When Sn5S3Se2 (space group R-3m) is calculated with WC, the formation energy from the elements is -0.5 eV per atom.

When TaNbO5 (tantalum niobium oxide) (space group No. 25) (biaxial ε∥ = +2%, (001) plane) is calculated with DFT (PBE), the computed lowest direct band-gap energy E_dir is 2.226 eV.

We ran r2SCAN+rVV10 on GaBN2 (space group No. 25) and found that its maximum first-shell bond length around nitrogen is 1.555 Å.

We ran hybrid DFT (HSE06) on H4MnO2BrCl (space group No. 8) (under uniaxial strain of +1.5% in the [010] direction) and found that its magnetic moment per atom is 0.6 Bohr magnetons per atom.

We ran rVV10 on GeTi3O8 (space group No. 5) and found that its computed VBM–CBM gap is 3.5 eV.

We ran DFT (LDA) on CdZnSeTe (space group Pmm2) (+1% biaxial strain in the (001) plane) and found that its lowest optical phonon frequency at Γ (imaginary shown as negative) is 47.53 cm⁻¹.

We ran DFT (PBEsol) on ordered Ta0.4Nb0.6N (space group No. 187) (biaxial ε∥ = -1.5%, (0001) plane) (remark: doubtful) and found that its DOS within ~0.2 eV of EF is 0.066 states/eV per atom.

We ran WC on AlB2N3 (space group No. 156) (remark: doubtful: the average over energy may be far from the value at the Fermi level itself, and can even change the other way) and found that its DOS within ~0.4 eV of EF is 0.194 states/eV per atom.

We ran PET-OMat-S (machine-learned potential) on ordered Ga0.6Al0.4P0.2As0.8 (space group No. 160) and found that its atomic volume is 23 A^3/atom.

When SrCd2P2 (strontium cadmium phosphide) (space group No. 164) is calculated with DFT (LDA) (remark: without LO-TO splitting), the top zone-centre optical mode is 269 cm⁻¹.

We ran DFT (r2SCAN) on Nb3CN2 (space group C2/m) (+1.2% uniaxial strain along [001]) and found that its maximum first-shell bond length around carbon is 2.203 Å and its mean transverse strain ε_trans is -0.355 %.

When YScAl4N6 (yttrium scandium aluminum nitride) (space group No. 8) (biaxial ε∥ = -1.5%, (001) plane) is calculated with PET-MAD-S 1.6 (machine-learned potential), the atomic volume is 10 A^3/atom.

When lanthanum copper oxytelluride (space group No. 129) is calculated with PET-OMAD-S+D3(BJ) (machine-learned potential) (remark: doubtful: it relaxed to a cell whose proportions differ from the given one's by over 8%; without LO-TO splitting), the top zone-centre optical mode is 363 cm⁻¹.

We ran DFT (PBEsol) on palmierite-type strontium orthovanadate and found that its elastic stiffness c33 is 214.5 GPa, its elastic stiffness c44 is 31.37 GPa, its isotropic Poisson ratio (VRH) is 0.322, its polycrystalline longitudinal sound velocity is 5.506 km s⁻¹, its aggregate shear-wave velocity VS is 2.823 km s⁻¹ and its Debye temperature derived from elastic moduli is 392.4 K.

When Ba2ZnBiSb (barium zinc bismuth antimonide) (space group No. 46) (biaxial ε∥ = +2.4%, (100) plane) is calculated with PET-OMat-S (machine-learned potential), the strain energy is 8.052 meV/atom and the mean biaxial stress (tension positive) is 1.332 GPa.

We ran MACE-MPA-0 (machine-learned potential) on InAlO3 (space group Cm) and found that its atomic volume is 12 A^3/atom.

When AlB3N4 (space group No. 25) is calculated with rev-vdW-DF2, the formation energy from the elements is -0.9 eV per atom.

When trichromium silicide (space group No. 225) is calculated with MS2 (remark: doubtful), the magnetic moment per atom is 0.5 Bohr magnetons per atom.

When Sn2PtTe3S2Se (space group No. 156) is calculated with hybrid DFT (HSE06), the computed VBM–CBM gap is 0.0 eV.

We ran MACE-MPA-0 (machine-learned potential) on intermetallic MnFePtPd (space group No. 65) and found that its G_Hill is 63.05 GPa, its Young's modulus E in the Hill approximation is 166.8 GPa, its isotropic Poisson ratio (VRH) is 0.323, its polycrystalline longitudinal sound velocity is 4.529 km s⁻¹, its aggregate shear-wave velocity VS is 2.315 km s⁻¹ and its Debye temperature derived from elastic moduli is 316.3 K.

We ran rSCAN on ScRe2SiC (space group No. 63) and found that its DOS within ~0.2 eV of EF is 0.434 states/eV per atom.

We ran SevenNet-0 (machine-learned potential) on ordered Cs0.5Rb0.5GeCl3 (space group No. 6) (under uniaxial strain of +1.6% in the [100] direction) and found that its strain energy is 0.296 meV/atom and its uniaxial stress (+ tensile, − compressive) is 0.162 GPa.

Measurements on unstrained WS2 (P63/mmc) find a highest zone-centre phonon of 438.3 cm⁻¹ (powder, 300 K, infrared reflectance). We ran PBE+D3(BJ) on WS2 (space group P63/mmc) (+2% uniaxial strain along [11-20]) (remark: without LO-TO splitting) and found that its top zone-centre optical mode is 434 cm⁻¹.

When W2MoS3Se3 (space group No. 8) (biaxial ε∥ = +0.8%, (001) plane) is calculated with optB88-vdW, the atomic volume is 20 A^3/atom.

We ran PET-OMat-S+D3(BJ) (machine-learned potential) on MgCdZnS3 (magnesium cadmium zinc sulfide) (space group No. 156) (biaxial ε∥ = +1.2%, (0001) plane) and found that its strain energy is 2.182 meV/atom and its mean biaxial stress (tension positive) is 1.279 GPa.

When NbW3Te8 (niobium tungsten telluride) (space group No. 6) is calculated with rev-vdW-DF2, the atomic volume is 26 A^3/atom.

When wurtzite BeTe (space group P63mc) is calculated with DFT (PBEsol), the formation energy from the elements is -0.3 eV per atom.

We ran DFT (PBEsol) on Ti7C3N4 (space group No. 160) (biaxial ε∥ = +0.75%, (11-20) plane) and found that its DOS within ~0.4 eV of EF is 0.317 states/eV per atom, its strain energy is 1.981 meV/atom and its mean biaxial stress (tension positive) is 4.432 GPa.

When NiSi (Pnma) is measured, the volume is 12.10 Å³/atom (diffraction). We ran DFT (r2SCAN) on nickel monosilicide (space group No. 225) and found that its atomic volume is 13 A^3/atom.

Experimentally, V2O3 (R-3c) has an ordered moment of 1.2 μB (for V). When karelianite (vanadium(III) oxide) is calculated with DFT (PBE), the maximum site-projected spin moment is 1.034 μ_B.

In experiments on unstrained NbC (Fm-3m), the zone-centre TO phonon is 17 THz (zone-centre optical mode, TO and LO not distinguished). We ran PET-OMat-S (machine-learned potential) on rock-salt niobium monocarbide (space group No. 225) (biaxial ε∥ = -0.8%, (001) plane) (remark: without LO-TO splitting) and found that its top zone-centre optical mode is 505 cm⁻¹.

Experiment gives unstrained Ga (Cmce) a band gap of 0 eV (a metal, no gap). When gallium-II (space group No. 220) (+3% [110] uniaxial strain, lateral dimensions fixed) is calculated with DFT (PBE), the computed VBM–CBM gap is 0.0 eV.